Computed values

Ba2CuSn3 (space group Fmmm, no. 69) by DFT-r2SCAN → atomic volume 32.8 Å^3/atom
Hf6ON2 (space group P-31m, no. 162) by DFT-r2SCAN → atomic volume 15.4 Å^3/atom
Sc4Sb3Te (space group Pm-3m) by r2SCAN+rVV10 → atomic volume 25.1 Å^3/atom
double perovskite La2FeCrO6 (space group P21/c, no. 14) by r2SCAN+U → atomic volume 12.0 Å^3/atom
Tb2CI2 (space group P-3m1) by optB86b-vdW → atomic volume 27.0 Å^3/atom
Mn2FeTaO6 (space group R3, no. 146) by r2SCAN+U → atomic volume 11.3 Å^3/atom
NaFeO2 (space group P41212) by r2SCAN+U → atomic volume 13.9 Å^3/atom; vs lab value: NaFeO2 (Pna21): volume 13.60 Å³/atom (diffraction)
L12 Cu3Al by DFT-r2SCAN → atomic volume 12.1 Å^3/atom
TaRhGa (space group P63/mmc, no. 194) by r2SCAN+rVV10 → atomic volume 14.9 Å^3/atom
ZnGaAsS (space group R3m) by r2SCANh → atomic volume 21.2 Å^3/atom
Ag2GeTe2S (space group Cmc21) by HSE06+D3 → atomic volume 26.5 Å^3/atom
Fe3Co4Ga (space group R-3m, no. 166) by DFT-r2SCAN → atomic volume 11.4 Å^3/atom